Calculated properties

compound & symmetry & system & experimental value & method & remark & result \\
\hline
Ti2AlN & P63/mmc & +2% uniaxial strain along [1-100] & - & GGA-PBEsol & - & density of states N(E) averaged over approximately E_F ± 0.2 eV 0.470 states/eV per atom; energy relative to the unstrained structure 4.491 meV atom⁻¹; uniaxial stress σ (positive in tension) 5.587 GPa \\
ScPd2Zn & P4/mmm & - & - & PET-OMat-S (machine-learned potential) & - & bulk modulus B_0 119 GPa \\
HfZrVN2 & R3m & on the lattice of HfZrNbN2 & - & MS0 & - & density of states N(E) averaged over approximately E_F ± 0.2 eV 0.500 states/eV per atom \\
CdHgSeS & Cc & - & - & GGA-PBEsol & - & calculated electronic band gap 0.00 eV \\
CuIn2 & Fm-3m & - & - & MS2 & - & density of states N(E) averaged over approximately E_F ± 0.2 eV 0.318 states/eV per atom; ⟨v_F⟩ 12.93 10⁵ m/s \\
MgBeSe2 & I-42d & - & - & GGA-PBEsol & - & elastic constant C13 50.86 GPa; elastic constant C33 71.58 GPa; elastic constant C44 38.57 GPa; ν_H 0.309; v_L (polycrystal) 5.087 km/s; polycrystalline transverse sound velocity 2.673 km/s \\
HfPdCuGa2 & I-4m2 & - & - & r²SCAN & - & mass per unit volume 10.18 g/cm3; average nearest-neighbor distance 2.516 Å; unit-cell parameter a 3.827 Å; unit cell dimension c 10.87 Å; avg. NN distance at the Ga site (5 neighbors) 2.435 Å \\
Sr2GeO4 & I4/mmm & - & - & PBEsol+D3(BJ) & - & calculated electronic band gap 2.86 eV \\
LaCuRhGe2 & I-4m2 & - & - & GGA-PBEsol & - & bulk modulus B_0 118 GPa \\
HfZr2Ga3Al6 & Fmmm & - & - & GGA-PBEsol & - & v_L (polycrystal) 6.201 km/s; polycrystalline transverse sound velocity 3.834 km/s; Θ_D (elastic) 488.8 K \\
KRhF6 & R-3 & at 15 GPa & - & DFT-LDA & - & magnetic moment per atom 0.25 μB/atom \\
Cs2K2TiTe4 & C222 & - & - & HSE & - & calculated electronic band gap 2.51 eV \\
KCaAt3 & P6_3/mmc & - & - & LDA (VWN) & - & calculated direct gap E_g,dir 2.042 eV \\
Hg2Zn3S5 & R3m & - & - & PBE0 & - & average volume per atom 22.2 Å^3/atom \\
Ga3AlSbP3 & Pm & - & - & GFN1-xTB (tight binding) & - & average volume per atom 23.4 Å^3/atom \\
LaH2I & R-3m & +1.5% shear strain between [11-20] and [1-100] & - & PET-MAD-S 1.6+D3(BJ) (machine-learned potential) & - & energy relative to the unstrained structure 0.508 meV atom⁻¹; shearing stress 0.535 GPa \\
Ba2SiO4 & I4/mmm & - & - & AFQMC & - & cohesive energy E_c 5.710 eV atom⁻¹ \\
Au2ZnGeSe4 & I-42m & - & - & r2SCAN+SOC & - & density of states N(E) averaged over approximately E_F ± 0.2 eV 0.050 states/eV per atom \\
Ta2NbAsP2 & Amm2 & - & - & HSE12s & - & calculated electronic band gap 0.00 eV \\
fcc Cu & - & -2% uniaxial strain along [001] & unstrained Cu (Fm-3m): volume = 11.50 Å³/atom (diffraction) & GGA-PBEsol & - & average volume per atom 11.3 Å^3/atom \\
Cs2H2SeS & Pm & - & - & BEEF-vdW & - & mixing energy relative to CsHS and CsHSe in the P21/m structure 2.772 meV atom⁻¹ \\
Ba2MnO2Cl2 & I4/mmm & on the lattice of Sr2MnO2Cl2 & - & r2SCAN+rVV10 & - & magnetic moment per atom 0.71 μB/atom \\
ordered Ga0.5Al0.5P & R3m & -0.75% biaxial strain in the (0001) plane & - & r2SCAN+D3(BJ) & - & average volume per atom 20.1 Å^3/atom \\
TaNi & P4/nmm & +0.75% biaxial strain in the (001) plane & - & GGA-PBEsol & - & lowest optical phonon frequency at Γ (imaginary shown as negative) 139.8 1/cm \\
CeOsSi3 & I4mm & - & - & optPBE-vdW & - & formation enthalpy -0.58 eV atom⁻¹ \\
In4SnS3 & I4/mmm & on the lattice of In4GeS3 & - & HSE & - & density of states N(E) averaged over approximately E_F ± 0.2 eV 0.220 states/eV per atom \\
Ti5Pd & Cmmm & - & - & HSE03 & - & lowest optical phonon frequency at Γ (imaginary shown as negative) 29.25 1/cm \\
AgHg2GaSe3S & Cm & - & - & PET-OMAD-S (machine-learned potential) & - & polycrystalline transverse sound velocity 1.527 km/s; Θ_D (elastic) 173.9 K \\
ScAt3 & Cmcm & - & - & HSE06+D3(BJ) & without LO-TO splitting & top zone-centre optical mode 233 1/cm \\
ScRhAu2 & P4/mmm & - & - & GGA-PBEsol & doubtful & ⟨v_F⟩ 4.202 10⁵ m/s \\
AlN & F-43m & +3.38% shear strain between [110] and [001] & - & MACE-MPA-0 (machine-learned potential) & - & energy relative to the unstrained structure 6.318 meV atom⁻¹; shearing stress 5.632 GPa \\
ZnAlAsSe & R3m & - & - & GW (G0W0 from r2SCAN) & - & calculated direct gap E_g,dir 2.691 eV \\